1. Cs2MnTeO6 (space group P-6m2), bands: r2scan: DFT-r2SCAN frontier d-electron bandwidth W 1.46 eV, largest hopping integral in the frontier d bands 0.694 eV, frontier d-level spread 0.12 eV
2. HgIBr (space group Cmc21): rev-vdW-DF2 lattice energy (E_latt) 79.2 kJ/mol
3. Li2Pd3As2O12 (space group P2/m, no. 10): DFT-r2SCAN ρ_calc 5.10 g/cc, energy relative to the most stable decomposition products 41 meV/atom, cohesive energy per atom 3.98 eV/atom
4. ZnZrTa2O8 (space group P2, no. 3): DFT-HSE06 computed Eg^dir 5.46 eV
5. LaFeSb2 (space group P4/nmm, no. 129): DFT-PBE maximum atomic magnetic moment μ_max 2.40 μB, volume magnetization μ0M 0.00 T, Fermi-level spin polarization magnitude 0.0 %, energy of the lowest non-ferromagnetic order relative to the ferromagnetic state -36 meV per magnetic atom
6. Cs2Ni3S4 (space group Fmmm, no. 69): DFT-r2SCAN computed electronic band gap 1.1 eV
7. Li10Pb2O7 (space group C2/m): DFT-r2SCAN formation energy per atom -1.8 eV/atom
8. D022 VPd3 (space group I4/mmm, no. 139): DFT-r2SCAN volume 14 Å³ per atom [measured: volume = 14.34 Å³/atom (diffraction)]
9. Co3SnN (space group Pm-3m): DFT-r2SCAN volume 11 Å³ per atom
10. V2Zn4O (space group P-3m1, no. 164): DFT-r2SCAN formation energy per atom -0.7 eV/atom
11. SrHgSbH (space group P3m1, no. 156): r2SCANh formation energy per atom -0.6 eV/atom
12. WN2 (space group P-6m2): DFT-r2SCAN net magnetization 0.0 μB per atom